| Formula | Symmetry | System | Functional | Remark | Result | lab value |
|---|---|---|---|---|---|---|
| SrZn₂Sb₂ | P3̄m1, trigonal | - | WC | doubtful | mean density of states in a window of roughly ±0.2 eV centred on EF 0.040 states/eV per atom | - |
| CaCu5-type YCu₅ | P6/mmm, hexagonal | - | AM05 | - | formation energy from the elements -0.17 eV per atom | - |
| alpha-NiS | P63/mmc | -1.6% uniaxial strain along [1-100] | MACE-MPA-0 (machine-learned potential) | - | elastic strain energy 0.975 meV per atom; longitudinal stress in uniaxial tension (+) or compression (−) -1.484 GPa | - |
| rock-salt SrTe | Fm3̄m, cubic | biaxially strained by +2.4% in the (111) plane | HSE06@PBE | - | calculated lowest direct band-gap energy E_dir 3.159 eV | unstrained SrTe (Fm-3m): smallest direct gap = 3.6 eV (optical spectroscopy) |
| full-Heusler TiNi₂Sn | - | - | LDA | - | calculated band-gap energy 0.00 eV | band gap = 0 eV (Heusler, a metal, no gap) |
| HfZrTiN₃ | I4mm, tetragonal | - | PBEsol | - | B0 273 GPa | - |
| NbMo₂ | I4/mmm, tetragonal | - | r²SCAN | - | directionally averaged resistivity–mean free path product 8.566 10⁻¹⁶ Ω m²; basal-plane ρλ 8.070 10⁻¹⁶ Ω m²; c-axis resistivity–mean free path product 9.767 10⁻¹⁶ Ω m²; νH 0.313; speed of sound (longitudinal, polycrystalline) 6.245 km/s; polycrystalline transverse sound velocity 3.256 km/s | - |
| AlWC₂ | P6̄m2, hexagonal | - | r²SCAN | - | formation energy from the elements 0.08 eV per atom | - |
| alpha-Hf | - | - | PBEsol | - | mean density of states in a window of roughly ±0.2 eV centred on EF 0.794 states/eV per atom; ⟨vF⟩ 3.542 10⁵ m/s; G_Hill 55.61 GPa; modulus of elasticity (Hill average) 143.7 GPa; elastic stiffness constant C11 189.4 GPa; elastic stiffness constant C12 76.51 GPa | shear modulus = 56 GPa (293 K), Young's modulus = 141 GPa (293 K), C11 = 188.1 GPa (hexagonal, single crystal, 298 K), C12 = 77.2 GPa (hcp, single crystal, 298 K, contains 4.1 mass% Zr) |
| cubic antiperovskite K₃OI | - | pressure: 4 GPa | PET-OMAD-S (machine-learned potential) | - | lattice thermal conductivity at 300 K, averaged over x, y and z 1.260 W/m·K; direction-averaged lattice contribution to the thermal conductivity at 300 K with every element isotopically pure 1.265 W/m·K | - |
| GeC | R3̄m, rhombohedral | - | HSE06@PBE | - | calculated lowest direct band-gap energy E_dir 2.647 eV | - |
| AlB2-type TaB₂ | P6/mmm, hexagonal | uniaxially strained by -3.6% along [112̄0] | PBE | - | volume per atom 9.1 Å³ per atom | unstrained TaB2 (P6/mmm): volume = 8.93 Å³/atom (diffraction) |